First-principles data

According to r2SCAN, the tetragonal PtPb2(110) surface (space group No. 140) has a surface energy of 0.39 J/m².
According to r2SCAN, orthorhombic LaBiTe (space group No. 62) has an electron-phonon coupling λ with 0.1 electrons per atom in r2SCAN of 0.67, a logarithmic mean energy of the phonons that couple with 0.1 electrons per atom in r2SCAN of 7.8 meV, a superconducting temperature by anisotropic theory with 0.1 electrons per atom in r2SCAN of 2.9 K and a superconducting temperature with 0.1 electrons per atom in r2SCAN of 2.7 K.
According to r2SCAN, Ni2In3 (space group P-3m1) has a shear modulus of 55 GPa and a Young's modulus of 142 GPa.
According to r2SCAN, the monoclinic Sc4O4SeS2(010) surface (space group No. 7) has a surface energy of 1.43 J/m².
According to HSE06, tetragonal NaCuO (space group No. 139) has a volume of 15.3 Å³ per atom. As measured, NaCuO (I4/mmm) has a volume of 15.27 Å³/atom (diffraction).
At the a learned potential, harmonic, on a structure that the potential relaxed and DFT didn't level, orthorhombic GeSb2O5 (space group No. 36) shows a lowest optical phonon at Γ (negative if imaginary) by a learned potential of 47 cm⁻¹, a highest phonon at Γ without the LO shift by a learned potential of 941 cm⁻¹, a lowest phonon among the waves that double the cell (negative if imaginary) by a learned potential of 27 cm⁻¹, a most imaginary phonon (negative, or 0 if there is none) by a learned potential of 0 cm⁻¹, a top of the phonon spectrum by a learned potential of 954 cm⁻¹ and a mean phonon frequency by a learned potential of 353 cm⁻¹.
According to r2SCAN, tetragonal K2HgSnSe4 (space group No. 121) has a formation energy of -0.87 eV per atom.
At the r2SCAN level, the orthorhombic Ca2Ag5(130) surface (space group No. 72) shows a work function of 3.40 eV.
According to r2SCAN, HoMnGe (space group Pnma) has a mean ε2 of the transitions between bands from 800 to 2500 nm of 24.0, a mean absorption of a small sphere in water from 700 to 1350 nm of 5.3 μm² per μm³ and a mean absorption of a small sphere in water from 400 to 700 nm of 15.1 μm² per μm³.
At the r2SCAN level, CrB-type NbB shows a formation energy of -0.85 eV per atom.
According to HSE06+D3, orthorhombic Sb2SeS2 (space group No. 62) has a theoretical band gap of 0.34 eV. When Sb2SeS2 (alloy, Pnma) is measured, the band gap is 1.42 eV (film, optical transmission).
At the r²SCAN, from the optical spectrum level, monoclinic Sc3SiTe2 (space group No. 12) shows a plasma energy of the free electrons of 3.29 eV.